Computed values

## AgLi2F4 (C2/c)
r²SCAN results
formation enthalpy: -2.3 eV/atom

## Ga6Ir7Hf4 (Im-3m)
r²SCAN results
formation enthalpy: -0.8 eV/atom

## TiY2Tl2S6 (C2/m)
r²SCAN+rVV10 results
formation enthalpy: -1.6 eV/atom

## Cu5Pt6Ti (Cmmm)
r²SCAN results
formation enthalpy: -0.4 eV/atom

## C9H11N3O2S (Cc)
r²SCAN+rVV10 results
formation enthalpy: -0.2 eV/atom

## TiGeSe (P4/nmm)
r²SCAN results
formation enthalpy: -0.9 eV/atom

## Tl2H2Se (C2/m)
r²SCAN+rVV10 results
formation enthalpy: -0.2 eV/atom

## CrCu2Te3 (C2/m)
r²SCAN results
formation enthalpy: -0.2 eV/atom

## Y5Te7 (C2/m)
r²SCAN+rVV10 results
formation enthalpy: -1.6 eV/atom

## RhBa4I4 (C2/m)
r²SCAN+rVV10 results
formation enthalpy: -1.5 eV/atom

## MnNdO3 (Pnma)
r²SCAN+U results
formation enthalpy: -3.0 eV/atom

## Y4ZrAs5 (I4/m)
r²SCAN results
formation enthalpy: -1.7 eV/atom

## TiCsPo2 (C2/c)
r²SCAN+rVV10 results
formation enthalpy: -0.8 eV/atom

## brucite (MgO2H2)
r²SCAN+rVV10 results
formation enthalpy: -1.9 eV/atom
measured: formation enthalpy = -924.3 kJ/mol (at 298 K)

## Mg6RhIn2 (P-62m)
r²SCAN results
formation enthalpy: -0.3 eV/atom

## Ir3CaBa2O12 (C2/m)
r²SCAN results
formation enthalpy: -1.6 eV/atom

## Pt12PdMg3 (P4/mmm)
r²SCAN results
formation enthalpy: -0.5 eV/atom

## FeMo5W6 (P-1)
r²SCAN results
formation enthalpy: 0.1 eV/atom

## Co2Nb2Ti3 (C2/m)
r²SCAN results
formation enthalpy: -0.1 eV/atom

## Sc2Eu2Ge2O (I4/mmm)
r²SCAN results
formation enthalpy: -1.6 eV/atom

## Sc2PBr2 (P-3m1)
r²SCAN+rVV10 results
formation enthalpy: -1.9 eV/atom

## Ho5Si3C (P6_3/mcm)
r²SCAN results
formation enthalpy: -0.7 eV/atom

## TiMnTlS3 (Cmcm)
r²SCAN results
formation enthalpy: -1.1 eV/atom

## Pt3NiLa2Sb4 (P-4m2)
r²SCAN results
formation enthalpy: -0.9 eV/atom